Calculated properties

Calculations on Cs2LaYSe4 (#10) with r²SCAN+rVV10 yield a volume per atom of 33.9 Å³/atom.

With r²SCAN+U, we obtain for KLi6UO6 (#166) a volume per atom of 10.9 Å³/atom.

Calculations on Rb2BaIrO5 (#71) with r2SCAN yield a volume per atom of 17.0 Å³/atom.

With r²SCAN+rVV10, we obtain for C17H15N3OS (#2) a volume per atom of 9.2 Å³/atom.

Calculations on CaCo(PO4)2 (#12) with r²SCAN+U yield a volume per atom of 12.0 Å³/atom.

With r2SCAN, we obtain for Ca5Ge3O (#140) a volume per atom of 24.5 Å³/atom.

With r2SCAN, we obtain for Ca2ZrSnO6 (#146) a volume per atom of 12.9 Å³/atom.

With r2SCAN, we obtain for Ta2V4In3C3 (#15) a volume per atom of 14.1 Å³/atom.

Calculations on PuTaO4 (#13) with r2SCAN yield a volume per atom of 13.2 Å³/atom.

Calculations on YCo9Zn2 (P4/mbm) with r2SCAN yield a volume per atom of 12.7 Å³/atom.

With r2SCAN, we obtain for Y2Sc (#8) a volume per atom of 30.8 Å³/atom.

With r²SCAN+rVV10, we obtain for C4H14Cl2NO8Sm (#4) a volume per atom of 10.1 Å³/atom. As measured, it has a volume of 10.70 Å³/atom (293 K, diffraction).

With r2SCAN, we obtain for ScHf2Ni9 (#166) a volume per atom of 12.9 Å³/atom.

Calculations on Nb4VGa3 (I4/mcm) with r2SCAN yield a volume per atom of 16.2 Å³/atom.

With r2SCAN, we obtain for NaBaScF6 (#163) a volume per atom of 17.0 Å³/atom.

With r2SCAN, we obtain for Ir3Te2Se4 (#12) a volume per atom of 21.4 Å³/atom.

Calculations on Ca2ZnZrS5 (#36) with r2SCAN yield a volume per atom of 21.5 Å³/atom.

With r2SCAN, we obtain for K4AgNp3O12 (#229) a volume per atom of 15.8 Å³/atom.

Calculations on C8H24Cl2N2O (#15) with r²SCAN+rVV10 yield a volume per atom of 8.3 Å³/atom.

With r²SCAN+U, we obtain for CaCrF6 (R-3) a volume per atom of 14.3 Å³/atom. When it is measured, the volume is 14.54 Å³/atom (diffraction).

Calculations on Y8InS4 (#87) with r²SCAN+rVV10 yield a volume per atom of 25.2 Å³/atom.

Calculations on Mn4CrSe8 (#166) with r2SCAN yield a volume per atom of 21.4 Å³/atom.

Calculations on Pd3Au2In2 (#12) with r2SCAN yield a volume per atom of 17.2 Å³/atom.

Calculations on AuInSn2 (Cmcm) with r2SCAN yield a volume per atom of 25.3 Å³/atom.

Calculations on indium bismuthide (InBi) (#129) with r²SCAN+rVV10 yield a volume per atom of 30.5 Å³/atom. Experimentally, it has a volume of 29.88 Å³/atom (diffraction).

Calculations on Cu3F8 (#14) with r2SCAN yield a volume per atom of 11.7 Å³/atom.

With r²SCAN+rVV10, we obtain for CaUI6 (#15) a volume per atom of 43.6 Å³/atom.

Calculations on TcOF3 (#19) with r2SCAN yield a volume per atom of 12.2 Å³/atom.

With r2SCAN, we obtain for Hf4In2CN (P-3m1) a volume per atom of 17.1 Å³/atom.

With r²SCAN+rVV10, we obtain for C13H11F6N4P (#11) a volume per atom of 9.5 Å³/atom.

With r2SCAN, we obtain for Rb2Se3O7 (P-1) a volume per atom of 19.3 Å³/atom.

Calculations on ordered BeBr1.5Cl0.5 (#8) with r²SCAN+rVV10 yield a volume per atom of 25.3 Å³/atom.